Computed values

1. Pt5Ni3 (Cmmm): r2SCAN meta-GGA volume per atom 13.8 Å³ per atom
2. Fe3Sn2 (R-3m), -3% biaxial strain in the (0001) plane: MACE-MPA-0 (machine-learned potential) volume per atom 15.5 Å³ per atom
3. Mg2SiO4 (C2/m): r2SCAN meta-GGA volume per atom 9.1 Å³ per atom; vs measured: Mg2SiO4 (Pnma): volume = 10.37 Å³/atom (295 K, diffraction)
4. monoclinic Zn2SnGeP4 (C2), C2 ordering: DFT (PBEsol) volume per atom 21.0 Å³ per atom
5. orthorhombic Nb2WReSe8 (Pmm2): r2SCAN+rVV10 volume per atom 21.2 Å³ per atom
6. hexagonal lithium zinc arsenide (P6_3mc): WC volume per atom 16.4 Å³ per atom
7. triclinic C9H5N (P-1), ε_biax = +1.5% in the (001) plane: rVV10 volume per atom 11.1 Å³ per atom; vs measured: unstrained C9H5N (P-1): volume = 11.28 Å³/atom (120 K, diffraction)
8. monoclinic Ca2UAs2O10 (C2/m): r2SCAN meta-GGA volume per atom 13.8 Å³ per atom
9. hexagonal LiBa2CuAs2 (P-6m2): PBEsol0 volume per atom 25.2 Å³ per atom
10. monoclinic C4H10Se (P2_1), at 1 GPa: HSE06+D3(BJ) volume per atom 8.5 Å³ per atom
11. orthorhombic ordered In0.5Sc0.5N (Pmc2_1): r2SCAN meta-GGA volume per atom 15.0 Å³ per atom
12. trigonal MgHg5SeTe5 (P3m1), -0.75% strain applied along the [1-100] axis: PET-OMAD-S+D3(BJ) (machine-learned potential) volume per atom 31.9 Å³ per atom
13. cubic Be5Fe (F-43m), +3% strain applied along the [001] axis: PET-OMat-S (machine-learned potential) volume per atom 8.4 Å³ per atom
14. orthorhombic Lu4CO3 (Cmmm), ε_biax = -1.5% in the (001) plane: r2SCAN meta-GGA volume per atom 13.1 Å³ per atom
15. monoclinic Ta5Au7 (C2/m): MACE-MPA-0 (machine-learned potential) volume per atom 17.4 Å³ per atom
16. In3GaN3Sb (P3m1), +1% uniaxial strain along [0001]: GFN1-xTB (tight binding) (remark: doubtful: this method may have relaxed the cell to another structure than the given one) volume per atom 17.3 Å³ per atom
17. tetragonal Ti2TaSn (P4_2/mmc), ε_biax = +2% in the (001) plane: SevenNet-l3i5 (machine-learned potential) volume per atom 18.8 Å³ per atom
18. tetragonal Mo3Al4 (I4/mmm): SOGGA volume per atom 15.0 Å³ per atom
19. tetragonal RbKCdO2 (I4mm): mBEEF volume per atom 24.0 Å³ per atom
20. tetragonal Au2InBi3 (P4/mmm): r2SCAN meta-GGA volume per atom 25.8 Å³ per atom
21. trigonal HfZrTiO6 (P3m1): MACE-MPA-0 (machine-learned potential) volume per atom 10.6 Å³ per atom
22. orthorhombic GaAl3P2Sb2 (Amm2): PET-OMAD-S (machine-learned potential) volume per atom 24.3 Å³ per atom
23. monoclinic copper germanium sulfide (Cm), Cm ordering: DFT (PBEsol) (remark: doubtful: it relaxed to a cell whose proportions differ from the given one's by over 8%) volume per atom 18.2 Å³ per atom
24. trigonal VSn2Pt2S10 (P-3m1): MACE-MPA-0+D3(BJ) (machine-learned potential) volume per atom 19.8 Å³ per atom
25. CuGeO3 (R3c): SevenNet-l3i5 (machine-learned potential) volume per atom 9.9 Å³ per atom; vs measured: CuGeO3 (Pmma): volume = 11.95 Å³/atom (diffraction)
26. RhNiCuAl2 (P3m1), at 3 GPa: r2SCAN meta-GGA volume per atom 13.6 Å³ per atom
27. tetragonal Pu2Au2In (P4/mbm): DFT (PBEsol) (remark: not the ground state) volume per atom 23.5 Å³ per atom
28. V2Sn (I4/mmm), +1.5% biaxial strain in the (001) plane: r2SCAN meta-GGA volume per atom 15.9 Å³ per atom
29. orthorhombic Ti3MoSi4 (Pmmm): SOGGA volume per atom 14.0 Å³ per atom
30. trigonal TiZrPtS6 (P3m1), at 2 GPa: rev-vdW-DF2 volume per atom 19.0 Å³ per atom
31. Mg4SSe2Te (Ama2): BLYP volume per atom 28.5 Å³ per atom
32. alpha-NaHg: DFT (PBEsol) volume per atom 24.7 Å³ per atom; vs measured: volume = 25.26 Å³/atom (diffraction)